Calculated properties

crystal; space group; case; experimental value; theory; remark; result
SnTi₆Pb₅O₁₈; P4mm; -; -; r2SCAN+rVV10; -; formation enthalpy -2.58 eV per atom
ScCoCuF₇; P-1; -; -; r2SCAN+U; -; theoretical direct band gap 1.10 eV
CoSbO₃; P2₁/c; -; -; r2SCAN+U+rVV10; -; "D_calc 6.20 g/cm3; formation energy with respect to competing phases 24 meV per atom"
TiGe3N5; P3m1; -; -; r2SCAN; -; formation enthalpy -0.49 eV per atom
W₂Ni₂SiO₁₀; Cc; -; -; r2SCAN+U; -; formation enthalpy -2.12 eV per atom
Au₃Os₅W₁₂Ta₁₂; Im-3; -; -; r2SCAN; -; V/N 16.5 Å3/atom
KAuO2; Cmcm; -; KAuO2 (Pmmm): volume 15.75 Å³/atom (diffraction); r2SCAN; -; V/N 19.1 Å3/atom
FeMnCuO₄; P4₁22; (1 1 3) slab; -; r2SCAN; may be polar; surface energy per unit area 1.23 J m-2
TlKBr₄; Pnma; (2 1 0) slab; -; r2SCAN+rVV10; perhaps lowered by a distortion; surface energy per unit area 0.14 J m-2
RbK2LiGe2Si2; Pnma; (010) surface; -; r2SCAN; -; surface energy per unit area 0.36 J m-2
SrCO₃ (strontium carbonate); P6₃/m; -; SrCO3 (Pnma): formation enthalpy -1233 kJ/mol (powder, 298.15 K, acid solution calorimetry); r2SCAN; -; formation enthalpy -2.31 eV per atom
W₄TiSiB₂; I4/mcm; (1 1 2) slab; -; r2SCAN; -; surface energy per unit area 3.19 J m-2
CO2; Pa-3; -; -; derived from diffusion Monte Carlo on cohesion (with LDA's fixed nodes) and from the RPA on formation and cohesion (on r2SCAN's orbitals); -; cohesive-energy deficit in the random-phase approximation (RPA) 0.35 eV per atom
Sc6Si; P21; -; -; r2SCAN; -; "D_calc 3.07 g/cm3; formation energy with respect to competing phases 61 meV per atom; E_coh per atom 4.37 eV per atom; electronic density of states at the Fermi level N(EF) 0.78 per eV per atom"
AgSiTe2; P21/c; no spin; -; r2SCAN+rVV10; -; V/N 29.6 Å3/atom
MnP-type FeAs; Pnma; -; volume 13.81 Å³/atom (diffraction); r2SCAN; -; V/N 14.0 Å3/atom